Calculations on Ca3Mg3N4 (C2) with DFT (LDA) (remark: doubtful) yield a harmonic mean of the directional hole effective masses of 0.645 m₀.

Calculations on AlGaZn2 (C2/m) (at 12 GPa) with DFT-r2SCAN yield a V/N of 13.9 Å³ per atom.

With DFT (LDA), we obtain for SnMgPAs (I212121) an effective mass of electrons of 0.09 m₀.

Calculations on GaKGeSe3S (P1) with DFT-PBEsol yield a bulk modulus B0 of 19 GPa.

Calculations on SiP (I4mm) (fixed GeP cell) with HISS yield a density of states within about 0.2 eV of the Fermi energy of 0.168 states/eV per atom and an average electron speed at the Fermi level of 17.20 10⁵ m/s.

With DFT-r2SCAN, we obtain for WCrMo4Ta2N4 (I4mm) a calculated bandgap energy of 0.00 eV.

Calculations on Cr5W3 (P4/mmm) with optB88-vdW yield a density of states within about 0.2 eV of the Fermi energy of 0.644 states/eV per atom.

Experimentally, unstrained Zn3MgTe4 (alloy, F-43m) has a band gap of 2.4 eV (UV-vis-NIR transmittance). With DFT-HSE06, we obtain for Zn3MgTe4 (P-43m) (biaxial ε∥ = +3%, (110) plane) a calculated bandgap energy of 1.93 eV.

With DFT-r2SCAN, we obtain for TiPb2SiO6 (P4/mmm) an E_f of -2.26 eV atom⁻¹.

With DFT-PBEsol, we obtain for Al5Ru (P2/m) a V/N of 14.9 Å³ per atom.

With PET-OMAD-S (machine-learned potential), we obtain for Lu3YSb2Te2 (Cm) an E_f of -1.08 eV atom⁻¹.

Calculations on AlInSbBi (Pmm2) (biaxial ε∥ = -2.4%, (010) plane) with PET-OMAD-S+D3(BJ) (machine-learned potential) (remark: without LO-TO splitting) yield a highest Γ-point phonon frequency of 318 1/cm.